PBEsol run on LaCuGe in #187, +1.5% (0001) biaxial strain, out-of-plane dimension fixed finished: theoretical VBM–CBM gap = 0.00 eV
vdW-DF-cx run on Ca2ScMoO6 in #12 (remark: doubtful: it includes the strain energy of another functional's geometry) finished: formation energy = -3.09 eV atom⁻¹
HSE06 run on MgCd2Cl6 in #12, at the lattice parameters of MgZn2Cl6 finished: average electron effective mass = 0.40 mₑ
PBEsol run on Cs2Tl2NiPdSe4 in #25 finished: formation energy = -0.56 eV atom⁻¹
r²SCAN run on FePtO3 in #148 (remark: not the ground state) finished: net spin moment = 0.00 μB/atom
PET-MAD-S 1.6+D3(BJ) (machine-learned potential) run on C10F4N4S4 in #14 finished: Voigt–Reuss–Hill shear modulus = 4.36 GPa, Young's modulus (Voigt–Reuss–Hill average) = 11.26 GPa, Hill-averaged Poisson ratio = 0.291
LDA run on Ir4AgCu in Amm2 finished: N(E) within ~0.2 eV of EF = 1.267 states/eV per atom
r²SCAN+D3(BJ) run on HfTa2S2Se4 in P3m1, +4.5% biaxial strain in the (0001) plane finished: lattice parameter along the a axis = 3.627 Å, unit-cell edge length c = 19.42 Å, density = 6.911 g/cm3, avg. NN distance rNN = 2.624 Å, shortest S nearest-neighbour distance = 2.591 Å, maximum first-shell bond length around sulfur = 2.591 Å
PBEsol run on Rb4CdZnSn2 in C2/m finished: formation energy = -0.17 eV atom⁻¹
r²SCAN run on Cs2SiH6 in #225, +1% axial strain in the [001] direction finished: average electron effective mass = 0.44 mₑ
OFR2 run on Sr2RuAlO6 in Fm-3m (remark: not the ground state) finished: N(E) within ~0.2 eV of EF = 0.159 states/eV per atom, spin polarization ratio near the Fermi energy = 34.60 %, maximum site-projected spin moment = 1.811 Bohr magnetons
MACE-MPA-0 (machine-learned potential) run on Ag3AsSe3 in #161 finished: formation energy = -0.11 eV atom⁻¹; vs measured: formation enthalpy -101.8 kJ/mol (powder, 298 K, EMF with solid electrolyte)
PET-OMat-S (machine-learned potential) run on high-temperature V3O5 in #15, external pressure of 2.5 GPa finished: volume = 10.7 Å³/atom; vs measured: V3O5 (C2/c) at ambient pressure: volume 10.17 Å³/atom (diffraction)
r²SCAN run on β-Zr in Im-3m (remark: doubtful: the cell is unstable against strain in DFT) finished: elastic constant C11 = 74.17 GPa, elastic constant C12 = 93.59 GPa, elastic constant C44 = 32.45 GPa
PBEsol run on ordered Mg0.5Zn0.5Ga2O4 in #38 finished: E_onset (α = 10 μm⁻¹) = 3.938 eV, reflectivity at 589 nm = 14.09 %, refractive index n (λ = 589 nm) = 2.202, imaginary refractive index (589 nm) = 0.000, refractive index n (λ = 193 nm) = 2.540, imaginary refractive index (193 nm) = 0.604; vs measured: Mg0.5Zn0.5Ga2O4 (alloy, spinel, Fd-3m): refractive index 1.935 (single crystal, at 800 nm, ellipsometry)
r²SCAN run on Bi2RuTiO6 in C2/m finished: shortest O nearest-neighbour distance = 1.917 Å, maximum first-shell bond length around oxygen = 2.024 Å